{"compound": "NbV5", "space_group": "P-3m1", "method": "r²SCAN", "cell volume per atom [Å³ per atom]": 14}
{"compound": "Hf3Si5C8", "space_group": "P3m1", "method": "PET-OMAD-S (machine-learned potential)", "cell volume per atom [Å³ per atom]": 12}
{"compound": "Si7C6Ge", "space_group": "R3m", "method": "LDA", "cell volume per atom [Å³ per atom]": 12}
{"compound": "Y2CoIr2Ni", "space_group": "C2/m", "method": "MACE-MPA-0 (machine-learned potential)", "cell volume per atom [Å³ per atom]": 17}
{"compound": "CoPd", "space_group": "Pmma", "system": "-1.5% biaxial strain in the (001) plane", "method": "MEAM (force field)", "cell volume per atom [Å³ per atom]": 13}
{"compound": "Mo6Co7", "space_group": "R-3m", "method": "r2SCAN+rVV10", "cell volume per atom [Å³ per atom]": 13, "lab value": "volume = 12.90 Å³/atom (diffraction)"}
{"compound": "Cr2Mn", "space_group": "C2/m", "system": "-3% biaxial strain in the (010) plane", "method": "GGA-PBEsol", "cell volume per atom [Å³ per atom]": 11}
{"compound": "CaMgGe", "space_group": "P-62m", "system": "+0.8% uniaxial strain along [0001]", "method": "r²SCAN", "cell volume per atom [Å³ per atom]": 23}